First-principles data

La3Se4 [I-43d] | RPBE | longitudinal speed of sound 3.52 km/s | transverse speed of sound 1.63 km/s | Debye temperature 180 K; vs experiment: Debye temperature 195 K (calorimetric)
1T-NiTe₂ | DFT (LDA) | longitudinal speed of sound 3.81 km/s | transverse speed of sound 2.07 km/s | Debye temperature 243 K
corundum-type Ti2O3 [R-3c] | r²SCAN+U | longitudinal speed of sound 7.93 km/s | transverse speed of sound 4.05 km/s | Debye temperature 606 K; vs experiment: longitudinal speed of sound 8.523 km/s (α-Al2O3 type, 300 K, Hill average of single-crystal constants, ultrasonic pulse), transverse speed of sound 4.543 km/s (α-Al2O3 type, 296 K, Hill average of single-crystal constants, ultrasonic pulse), Debye temperature 674 K (corundum, calorimetric)
C15 ZrV2 [Fd-3m] | BEEF-vdW | longitudinal speed of sound 4.85 km/s | transverse speed of sound 1.14 km/s | Debye temperature 151 K; vs experiment: Debye temperature 229.5 K (polycrystal, 295 K, from elastic constants, resonant ultrasound spectroscopy)
rhombohedral Bi2Te3 [R-3m] | vdW-DF3-opt2 | longitudinal speed of sound 2.70 km/s | transverse speed of sound 1.58 km/s | Debye temperature 154 K; vs experiment: longitudinal speed of sound 2.8 km/s (polycrystal, 300 K, resonant ultrasound), transverse speed of sound 1.55 km/s (polycrystal, 300 K, resonant ultrasound), Debye temperature 155 K (calorimetric, low-temperature limit)
gamma-Si3N4 [Fd-3m] | PBE+D3 | longitudinal speed of sound 12.7 km/s | transverse speed of sound 7.99 km/s | Debye temperature 1282 K; vs experiment: longitudinal speed of sound 12.55 km/s (cubic spinel (gamma), ceramic, Brillouin scattering), transverse speed of sound 7.84 km/s (cubic spinel (gamma), ceramic, Brillouin scattering); Si3N4 (phase not stated): Debye temperature 1248 K
FeNbSb [No. 216] | rev-vdW-DF2 | longitudinal speed of sound 5.71 km/s | transverse speed of sound 3.08 km/s | Debye temperature 392 K; vs experiment: Debye temperature 375 K (polycrystal, calorimetric, C/T vs T² fit below 11 K)
CaMn2O4 [Pbcm] | LAK | longitudinal speed of sound 6.99 km/s | transverse speed of sound 4.10 km/s | Debye temperature 599 K
NaO₄V₂ [No. 15] | optB86b-vdW | longitudinal speed of sound 6.26 km/s | transverse speed of sound 3.33 km/s | Debye temperature 466 K
CeTe₃ [No. 63] | DFT-PBEsol | longitudinal speed of sound 3.05 km/s | transverse speed of sound 1.75 km/s | Debye temperature 175 K
Mg2Si [Fm-3m] | r²SCAN+D3 | longitudinal speed of sound 8.03 km/s | transverse speed of sound 5.10 km/s | Debye temperature 607 K; vs experiment: Debye temperature 450 K
B2 ClCs | r²SCAN+D3 | longitudinal speed of sound 2.97 km/s | transverse speed of sound 1.72 km/s | Debye temperature 174 K; vs experiment: longitudinal speed of sound 2.809 km/s (ClCs type, 298 K, Hill average from single-crystal constants, ultrasonic pulse), transverse speed of sound 1.586 km/s (ClCs type, 298 K, Hill average from single-crystal constants, ultrasonic pulse), Debye temperature 161.3 K (ClCs type, 286 K, from elastic constants, Hill average from single-crystal constants)
CsCl-type BrCs | vdW-DF-cx | longitudinal speed of sound 2.54 km/s | transverse speed of sound 1.52 km/s | Debye temperature 148 K; vs experiment: longitudinal speed of sound 2.478 km/s (CsCl type, single crystal, 298 K, Hill average of single-crystal constants, ultrasonic pulse), transverse speed of sound 1.393 km/s (CsCl structure, polycrystal, derived from elastic constants and density, VRH average), Debye temperature 148 K
CuS₄V₂ [No. 227] | rVV10 | longitudinal speed of sound 5.88 km/s | transverse speed of sound 2.91 km/s | Debye temperature 375 K
tephroite (Mn₂O₄Si) | DFT (LDA) | longitudinal speed of sound 6.69 km/s | transverse speed of sound 3.23 km/s | Debye temperature 486 K; vs experiment: longitudinal speed of sound 6.988 km/s (olivine, single crystal, 298 K, Hill average of single-crystal constants, resonance), transverse speed of sound 3.636 km/s (olivine, single crystal, 298 K, Hill average of single-crystal constants, resonance), Debye temperature 535 K (300 K, from elastic constants)
rocksalt CNb [No. 225] | rVV10 | longitudinal speed of sound 8.50 km/s | transverse speed of sound 5.07 km/s | Debye temperature 736 K; vs experiment: Debye temperature 761 K (calorimetric, per gram-atom basis, average or preferred value, low-temperature heat capacity)